Simulation summary

| crystal | space group | system | functional | remark | result | experiment |
|---|---|---|---|---|---|---|
| DyHg3 | P63/mmc | (0001) surface | DFT (r2SCAN) | - | surface energy 0.74 J/m2 | - |
| monoclinic Li4Ni3MnFe2W2O16 | Cm, No. 8 | - | r2SCAN+U | - | density 5.77 g/cm³; energy above competing phases 61 meV/atom | - |
| trigonal SrCa5O6 | P-3m1, No. 164 | - | DFT (r2SCAN) | - | magnetic moment 0.00 μB/atom | - |
| hexagonal Zr3Al3C5 | P63/mmc, No. 194 | neutral Vac_C defect, C-rich limit | DFT (r2SCAN) | - | formation energy 2.08 eV | - |
| monoclinic Dy2PtSn | P21/m, No. 11 | - | r2SCAN+rVV10 | - | density 10.84 g/cm³; energy above competing phases 11 meV/atom; states at Fermi level 0.27 per eV per atom | - |
| Sc3Ir5Si2 | P4/mbm | - | r2SCAN+rVV10 | - | volume 15.6 Å³/atom | - |
| cubic Hf3SiO8 | P-43m, No. 215 | - | DFT (r2SCAN) | - | density 9.20 g/cm³; energy above competing phases 69 meV/atom; cohesive energy 7.43 eV/atom | - |
| monoclinic MgZn23Ga24O24N24 | Cm, No. 8 | - | hybrid DFT (HSE06) | - | computed band gap 1.82 eV | - |
| monoclinic AgCd2InS4 | Cm, No. 8 | - | r2SCAN+rVV10 | - | computed least direct gap 0.57 eV | - |
| β-Si3N4 | P63/m, No. 176 | - | DFT (r2SCAN) | - | volume 10.4 Å³/atom | volume = 10.39 Å³/atom (150 K, diffraction) |
| zinc-blende TlSb | - | - | r2SCAN+rVV10 | - | magnetic moment 0.00 μB/atom | - |
| ScBe2 | P6/mmm | no spin | r2SCAN+rVV10 | - | volume 13.7 Å³/atom | - |
| Nb2C | P-3m1 | dilute Sc solute | DFT (r2SCAN) | - | heat of solution of Sc 0.09 eV; heat of solution of Sc at saturation 0.43 eV; change of volume by one atom of Sc 2.5 Å³ | - |
| L21 ScCo2Ge | - | (210) surface plane | DFT (r2SCAN) | - | surface energy 2.01 J/m2 | - |
| LaBiO3 | R3c | start: r²SCAN | GW (G₀W₀@r2SCAN) | - | computed band gap 4.78 eV | - |
| Li16Mn7SiTe8O48 | R3 | - | r2SCAN+U | - | formation energy -1.79 eV/atom | - |
| monoclinic Cu2GaS3 | Cc, No. 9 | - | hybrid DFT (HSE06) | - | magnetic moment 0.14 μB/atom | - |
| tetragonal KLi2PS4 | I-42m, No. 121 | - | r2SCAN+rVV10 | - | density 2.10 g/cm³; energy above competing phases -23 meV/atom; cohesive energy 3.64 eV/atom | - |
| wurtzite-stannite Cu2MgSiSe4 | - | - | DFT (r2SCAN) | - | computed least direct gap 1.34 eV | - |
| tetragonal ZrTi2Ga4 | I4/mmm, No. 139 | - | DFT (r2SCAN) | - | elongation of the equilibrium shape 1; flatness of the equilibrium shape 1.22; share of the equilibrium shape on its main form of face 42 %; mean surface energy of the equilibrium shape 1.683 J/m²; formation energy of a 5 nm particle -0.366 eV per atom; sphericity of the equilibrium shape 0.96 | - |
| cubic ScHf3N | Pm-3m, No. 221 | (100) surface plane | DFT (r2SCAN) | - | surface energy 1.69 J/m2 | - |
| orthorhombic BaNb2O6 | Pmma, No. 51 | - | a search for surface states (r2SCAN) | may differ on a face or cut of like energy; the crystal distorts in a learned potential | computed reach of empty surface states into the gap 0.00 eV; computed reach of filled surface states into the gap 0.00 eV; computed part of the gap that surface states fill 0.00 eV | - |
| orthorhombic BaIrAs2 | Cmcm, No. 63 | (111) surface plane | r2SCAN+rVV10 | - | surface energy 0.89 J/m2 | - |
| monoclinic Sc2Se2S | C2/m, No. 12 | - | r2SCAN+rVV10 | - | bulk modulus 58 GPa | - |